Calculated properties

When unstrained BaO (Fm-3m) is measured, the thermal conductivity is 3 W/(m K) (300 K, experimental value quoted from Landolt-Börnstein). PET-OMAD-S+D3(BJ) (machine-learned potential) gives NiAs-type BaO (-2% (10-10) biaxial strain) a lowest q = 0 optical phonon frequency ν$_{opt}$ (minus sign if imaginary) of 91.86 cm^-1, a lattice thermal conductivity at 300 K, averaged over x, y and z of 5.935 W/m-K, a basal-plane (⊥ c) lattice thermal conductivity at T = 300 K of 5.332 W/m-K, a c-axis κ$_{lat}$ at 300 K of 7.141 W/m-K and a lattice thermal conductivity (κ$_{xx}$ + κ$_{yy}$ + κ$_{zz}$)/3 at 300 K with one isotope per element of 5.953 W/m-K.
r²SCAN predicts that mazorite (Ba$_{3}$P$_{2}$O$_{8}$) ([1-100], [11-20] shear strain component = +4.5%) has an ε(0) of 13.5.
r²SCAN gives Mg3BeSe4 (P-43m) a ρ$_{calc}$ of 3.480 g/cm³, a mean nearest-neighbour (NN) spacing of 2.393 Å, a length of lattice vector a of 5.747 Å, a mean separation ⟨d⟩ between magnesium and its 4 closest neighbors of 2.561 Å and a mean separation ⟨d⟩ between beryllium and its 4 closest neighbors of 2.292 Å.
r2SCAN+SOC predicts that AgCu4 (I4/m) (remark: doubtful: it includes the strain energy of another functional's geometry) has a ΔE$_{f}$ of 0.08 eV atom⁻¹.